crystal & space group & system & theory & remark & result & measured \\
\hline
Sr2CoZnO2Se2 & Cm, No. 8 & S substitutional on O (SO) (next to 1 Zn), 1 in 8 & PBEsol & - & M_tot per cell 0.000 μ_B; largest atomic spin magnetic moment 1.957 μ_B & - \\
CoPt3 & I4/mmm & - & HSE06 & doubtful: it includes the strain energy of another functional's geometry & ΔEf -0.30 eV atom⁻¹ & - \\
CdZnSi2As4 & I-4, No. 82 & Ag substitutional on Cd (AgCd), 1 in 5 & optB88-vdW & doubtful: it includes the strain energy of another functional's geometry & ΔE_sub 1.07 eV & - \\
RhCo2Ni2Al5 & P4/mmm, No. 123 & - & MACE-MPA-0 (machine-learned potential) & - & elastic stiffness c44 121.0 GPa; VRH Poisson's ratio 0.282; longitudinal acoustic velocity (polycrystalline average) 6.911 km s⁻¹; polycrystalline shear wave velocity 3.811 km s⁻¹; θD from the mean sound velocity 549.9 K & - \\
CrMnSb2O8 & Cmmm & (010) surface, 9.9 Å film & r2SCAN+rVV10 & not the ground state & VBM depth below vacuum 6.41 eV & - \\
Ga2AsSb & I-42d & Ge substituting for As, 1 in 8 & HSE06 & - & calculated largest gap near EF 0.857 eV; calculated E_LUMO − E_HOMO 0.000 eV & undoped GaAs0.5Sb0.5 (alloy, F-43m): band gap = 0.81 eV \\
TaCo2Al & Fm-3m & - & r2SCAN+rVV10 & - & density of states within about 0.4 eV of the Fermi energy 0.208 states/eV per atom; spin polarisation in the vicinity of the Fermi level 97.94 %; largest atomic spin magnetic moment 1.166 μ_B & ordered moment = 0.75 μB (for Co) \\
WMo2Al & Fm-3m, No. 225 & neutral Al-on-Mo antisite (AlMo), 32-atom cell, from the pure elements & r²SCAN & - & E_form -0.30 eV & - \\
Ta3W & P4/mmm, No. 123 & Ti substitutional on W (TiW), 1 in 8 & HSE06 & - & ΔE_sub 0.19 eV & - \\
Ta2CrS5Se & Cm & Bi substituting for Se, 1 in 4 & rVV10 & doubtful: the cell isn't fully relaxed & density of states within about 0.4 eV of the Fermi energy 0.456 states/eV per atom; spin polarisation in the vicinity of the Fermi level -40.23 %; M_tot per cell 6.938 μ_B; largest atomic spin magnetic moment 2.087 μ_B & - \\
BaAg2Bi2 & P4/nmm, No. 129 & - & PBEsol & - & density of states within about 0.2 eV of the Fermi energy 0.337 states/eV per atom & - \\
Zr3V3C & Fd-3m & B substituting for C, 1 in 4 & vdW-DF2 & - & density of states within about 0.4 eV of the Fermi energy 1.280 states/eV per atom & - \\
VCl3 & P-31m, No. 162 & - & B3LYP & - & calculated E_LUMO − E_HOMO 2.714 eV; largest atomic spin magnetic moment 1.815 μ_B & - \\
Li2PtAl & F-43m, No. 216 & - & HSE06 & - & calculated bandgap energy 0.00 eV & - \\
HfSSe & C2/m, No. 12 & atomically thin sheet, 2 layers & mTASK & - & hole effective mass (harmonic mean over directions) 0.243 m_0 & - \\
CrGaSe3 & Cmc2_1, No. 36 & - & r²SCAN & doubtful: it includes the strain energy of another functional's geometry & ΔEf -0.77 eV atom⁻¹ & - \\
CuGaOS(001) surface & P2_1/c, No. 14 & 5.9 Å film & HSEsol & - & electron affinity χ 3.33 eV & - \\
CdSn2Te3 & I4/mmm, No. 139 & neutral Cd vacancy (VCd), 30-atom cell & rev-vdW-DF2 & - & density of states within about 0.4 eV of the Fermi energy 0.324 states/eV per atom & - \\
Ag3PSe4 & Pmn2_1, No. 31 & - & HSE06 & - & calculated largest gap near EF 1.389 eV; calculated E_LUMO − E_HOMO 1.389 eV & - \\
Pd3Ag2Sb & P2/m, No. 10 & - & optB88-vdW & - & calculated bandgap energy 0.00 eV & - \\
chalcopyrite CuGaS2 & - & P substitutional on Ga (PGa), 1 in 8 & HSE06 & - & calculated largest gap near EF 1.786 eV; calculated E_LUMO − E_HOMO 1.786 eV & undoped CuGaS2 (chalcopyrite, I-42d): band gap = 2.5 eV \\
BaRh3Zn2 & P6/mmm, No. 191 & - & PET-OMat-S (machine-learned potential) & - & V/N 18.7 Å³/atom & - \\
V5W4Ru & - & (101) surface slab, about 9 Å thick ({510} on the underlying cubic axes), with Ta for the outermost V & HISS & - & density of states within about 0.2 eV of the Fermi energy 0.468 states/eV per atom & - \\
SrLaIn(11-20) surface & P6_3/mmc, No. 194 & 11.2 Å film & mBEEF & doubtful: it includes the strain energy of another functional's geometry & specific surface energy 0.76 J m-2 & - \\